Crystal; Symmetry; System; Method; Calculated widest gap in the density of states around EF [eV]; Calculated ε(lowest unoccupied) − ε(highest occupied) [eV]; experiment
ordered In0.5Ga0.5Se; P63mc, no. 186; Br at the Se position (next to 3 Ga), doped with 6.25% bromine and biaxially strained by -1.5% in the (0001) plane; PBE+D3(BJ); 0.514; 0.000; -
sulvanite-type Cu3TaS4; P-43m; -; MS2; 2.060; 2.060; optical gap = 2.7 eV (at an unstated temperature, by optical absorption)